Simulation summary

Ag5Pb2O6 (space group #162) by PBE => unit-cell edge length a 6.056 Å, c 6.503 Å, density ρ 8.440 g/cc, avg. NN distance r_NN 2.184 Å, minimum distance from Pb to its nearest neighbors 2.281 Å, longest Pb–X distance (X = first-shell neighbor) 2.281 Å; vs experiment: a = 5.941, c = 6.435 Å (diffraction)
PtNi3GeSi3 (space group Pm) by PBEsol => minimum distance from Ni to its nearest neighbors 2.239 Å, longest Ni–X distance (X = first-shell neighbor) 2.819 Å
Al4P3As (space group #38) by PBE+D2 => electron effective mass m* 0.31 mₑ
ZrPCl (space group P-4m2), at 0.5 GPa by PBEsol => mean atomic volume 21 A^3/atom
α-Ge by PBE => density of states N(E) averaged over approximately E_F ± 0.2 eV 0.028 states/eV per atom
BiAs3Se3Te3, 2D form by PBEsol => electron effective mass m* 0.09 mₑ
AgBr (space group F-43m) by PBEsol => mean atomic volume 29 A^3/atom; vs experiment: AgBr (Fm-3m): volume = 24.04 Å³/atom (diffraction)
MnVCrO4 (space group #15) by r²SCAN => maximum site-projected spin moment 4.450 μB
Ni6GaAl (space group P4/mmm), +1% biaxial strain in the (001) plane by PET-OMat-S (machine-learned potential) => strain energy per atom 1.312 meV per atom, ⟨σ_∥⟩ (tension positive) 1.807 GPa
NiV2 (space group #225) by AM05 => lowest q = 0 optical phonon frequency ν_opt (minus sign if imaginary) 221.2 cm-1
NiAs-type CrTe (space group P63/mmc) by MS2 => net spin moment 1.8 μB per atom; vs experiment: saturation moment per atom = 1.23 μB (B8_1 (NiAs type), given as 2S)
BaMn2SnO6 (space group #123) by PET-OMat-S (machine-learned potential) => polycrystalline shear modulus in the Voigt-Reuss-Hill approximation 68.76 GPa, Young's modulus (Voigt–Reuss–Hill average) 177.5 GPa, stiffness matrix element C11 207.9 GPa, stiffness matrix element C12 113.5 GPa, stiffness matrix element C13 96.89 GPa, stiffness matrix element C33 241.1 GPa
Mg3ZnO4 (space group #221), +2.4% uniaxial strain along [111], other dimensions held by PBEsol (remark: without LO-TO splitting) => highest-frequency Γ mode without LO–TO splitting 501 cm-1
MnSe (space group #26), -1% uniaxial strain along [100] by LDA => unit-cell edge length a 3.908 Å, lattice parameter b 6.633 Å, c 6.628 Å, density ρ 5.177 g/cc, avg. NN distance r_NN 2.398 Å, minimum distance from Se to its nearest neighbors 2.398 Å; vs experiment: unstrained MnSe (Fm-3m): density = 5.55 g/cm³ (288 K)
Y2ScInN4 (space group R3m) by PBEsol => electron effective mass m* 0.36 mₑ
Se2MoO9 (space group P-3m1) by BLYP => mean atomic volume 15 A^3/atom
W3MoSe5Te3 (space group #156) by GLLB-SC (remark: doubtful) => orientationally averaged effective hole mass (harmonic average) 0.754 mₑ
SnWTe4 (space group #187) by LDA (VWN) (remark: doubtful: the k-mesh, or the interpolation on it, may be too coarse) => density of states N(E) averaged over approximately E_F ± 0.2 eV 0.388 states/eV per atom
Ba3HfZr2O9 (space group #65) by PBE => density ρ 6.732 g/cc, avg. NN distance r_NN 2.281 Å, unit-cell edge length a 5.974 Å, lattice parameter b 17.92 Å, c 4.224 Å, ⟨d⟩ from the Zr site to its 6 NNs 2.117 Å
Sc6MgCdC2 (space group #225), +1.5% biaxial strain in the (001) plane by PBEsol => density ρ 3.762 g/cc, avg. NN distance r_NN 2.459 Å, minimum distance from C to its nearest neighbors 2.238 Å, longest C–X distance (X = first-shell neighbor) 2.304 Å, (001) out-of-plane strain -1.423 %
β-Ge3N4 (space group #176), +3% biaxial strain in the (0001) plane by HSE06@PBE => calculated smallest valence-to-conduction band gap at the same k-point 2.436 eV
CsCl-type TiFe, +1.2% biaxial strain in the (001) plane by PET-OMat-S (machine-learned potential) => mean atomic volume 13 A^3/atom; vs experiment: unstrained TiFe (Pm-3m): volume = 13.18 Å³/atom (diffraction)
ZnSc2Se4, sheet by HSE06 => electron affinity χ 4.0 eV
tuite (Ca3P2O8) by MACE-MPA-0 (machine-learned potential) => mean atomic volume 12 A^3/atom; vs experiment: volume = 11.42 Å³/atom (diffraction)
FeCo2Si (space group #225) by PBE => net spin moment 1.4 μB per atom; vs experiment: saturation moment per atom = 1.48 μB (full Heusler)
WZrS3Se (space group P3m1) by optB88-vdW (remark: doubtful) => density of states N(E) averaged over approximately E_F ± 0.2 eV 0.209 states/eV per atom
Ba2AlTaO6 (space group #225) by WC (remark: doubtful) => orientationally averaged effective hole mass (harmonic average) 1.197 mₑ
Ni (space group #225) by PBEsol => bulk elastic modulus 231 GPa; vs experiment: bulk modulus = 177 GPa (polycrystal, 293 K, soft)
SrTiO3 (space group #160) by PBEsol => heat of formation -3.3 eV/atom; vs experiment: SrTiO3 (Pm-3m): formation enthalpy = -1671 kJ/mol (298 K, Kubaschewski's thermochemical tables)
RuPtInSb (space group Cm), +2.4% biaxial strain in the (001) plane by r²SCAN => longest In–X distance (X = first-shell neighbor) 2.807 Å, (001) out-of-plane strain -1.655 %
La2CoSnO6 (space group P4/mmm), at 9 GPa by PBEsol => mean atomic volume 12 A^3/atom
Ni2Si (space group #62), -3% biaxial strain in the (001) plane by PET-MAD-S 1.6 (machine-learned potential) => mean atomic volume 10 A^3/atom; vs experiment: unstrained Ni2Si (Pnma): volume = 10.92 Å³/atom (diffraction)